Calculated properties

Formula; Space group; System; Theory; Remark; Result; observed
CoMoSi₄; Cmmm; -; GGA-PBE; -; enthalpy of formation -0.2 eV/atom; -
Au3PTe4; I-42m; -; GGA-PBEsol; -; enthalpy of formation 0.1 eV/atom; -
In2GaAlSe6; P-6m2; -; GGA-PBE; -; V/N 25 Å³/atom; -
zirconium orthogermanate; Cmmm; -; LDA; -; reciprocal of the direction-averaged inverse hole effective mass 1.728 m_e; -
CoIr₂; P-3m1; (0001)-plane biaxial strain: +3%, cell clamped out of plane; GGA-PBEsol; -; "avg. NN distance r_NN 2.593 Å; shortest Co–neighbor distance in the first coordination shell 2.593 Å; first-shell Co bond distance (max.) 2.743 Å"; -
RhPtCo₃Al₁₀; Pm; -; MACE-MPA-0 (machine-learned potential); -; V/N 16 Å³/atom; -
c-boron nitride; -; +3% equibiaxial strain in (111); GGA-PBE; without LO-TO splitting; ω_max(Γ) 1028 cm^-1; unstrained BN (zinc blende, F-43m): highest zone-centre phonon = 1055 cm⁻¹ (UV Raman)
Sb2Te3; -; sheet; PBE+D3; -; IP 4.9 eV; -
Cu₃HgC; Pm-3m; (001)-plane biaxial strain: +2.4%, cell clamped out of plane; MACE-MPA-0 (machine-learned potential); without LO-TO splitting; ω_max(Γ) 426 cm^-1; -
alpha-elemental tantalum; -; -; r²SCAN; -; V/N 18 Å³/atom; volume = 18.01 Å³/atom (diffraction)
IrNiGeSi; Pmc2₁; +1.2% strain applied along the [001] axis; GGA-PBEsol; doubtful; energy relative to the unstrained structure 1.331 meV/atom; -
MgZnBr₄; P2/m; at the lattice parameters of MgZnCl₄; HSE06@PBE; -; calculated band gap E_g 4.5 eV; -
K2Pd3CrO6; R-3m; -; PBE+U; -; V/N 17 Å³/atom; -
Hf₂GeSiO₈; P3m1; -; GGA-PBEsol; -; V/N 23 Å³/atom; -
Na₂PtH₆; Fm-3m; +1% equibiaxial strain in (001); rVV10; -; "energy relative to the unstrained structure 0.245 meV/atom; avg. in-plane stress (+ = tension) 0.487 GPa"; -
Pt3PdSi4; Pm; -; rSCAN; -; calculated band gap E_g 0.0 eV; -